Simulation summary

DFT-LDA predicts that orthorhombic aluminium niobate (AlNbO4) (#60) ((001) plane strained biaxially by +2.4%) has a calculated band gap Eg of 2.54 eV.

DFT-LDA gives orthorhombic lead(II) selenide (PbSe) (#63) a calculated band gap Eg of 0.62 eV. Measurements on PbSe (phase not stated) find a band gap of 0.27 eV (300 K, direct, at L point).

PBE0@PBE predicts that cubic ordered Si0.25Ge0.75C (#215) (-1% axial strain in the [001] direction) has a calculated band gap Eg of 3.00 eV.

HSE06@PBE predicts that trigonal ordered ZnS0.5Se0.5 (#156) ((0001) plane strained biaxially by +0.75%) has a calculated band gap Eg of 2.77 eV.

r²SCAN predicts that GeSn3O4 (P4mm) (at 3 GPa) has a calculated band gap Eg of 0.29 eV.

HSE06@PBE gives monoclinic ordered Cd0.8Hg0.2Te (#8) a calculated band gap Eg of 1.10 eV. In the lab, Cd0.8Hg0.2Te (alloy, F-43m) shows a band gap of 1.05 eV (300 K, optical transmission).

HSE gives tetragonal ordered GaAs0.5Sb0.5 (#115) (under 2 GPa pressure) a calculated band gap Eg of 0.84 eV. When GaAs0.5Sb0.5 (alloy, F-43m) at ambient pressure is measured, the band gap is 0.81 eV.

DFT-LDA gives rhombohedral GeBi2Te4 (#166) a calculated band gap Eg of 0.42 eV. When it is measured, the band gap is 0.18 eV.

r²SCAN predicts that hexagonal ordered Na0.5Li0.5BaSb (#189) (lattice parameters set to NaLiBa2Bi2 values) has a calculated band gap Eg of 1.16 eV.

HSE06@PBE gives ZrS2 (Pca21) a calculated band gap Eg of 1.89 eV. Experiment gives ZrS2 (1T octahedral layered, P-3m1) a band gap of 1.68 eV.

GW (G0W0@PBE) predicts that Al4SbAs3 (P-43m) (+3% uniaxial strain along [001]) has a calculated band gap Eg of 1.21 eV.

r²SCAN gives rutile titania (#136) (lattice parameters set to MoO2 values) a calculated band gap Eg of 2.00 eV. Measurements on unstrained TiO2 (rutile, P42/mnm) find a band gap of 3.1 eV (nominal reported gap).

HSE gives orthorhombic aluminium tantalate (AlTaO4) (#36) a calculated band gap Eg of 4.90 eV.

GGA-PBEsol predicts that Ga2O3 (P-4m2) has a calculated band gap Eg of 0.00 eV. Experimentally, Ga2O3 (C2/m) has a band gap of 4.85 eV (300 K).

GGA-PBEsol predicts that orthorhombic WGeO4 (#65) has a calculated band gap Eg of 0.00 eV.

r²SCAN gives Sc2InGaO6 (P-3m1) (-0.75% uniaxial strain along [0001]) a calculated band gap Eg of 2.51 eV.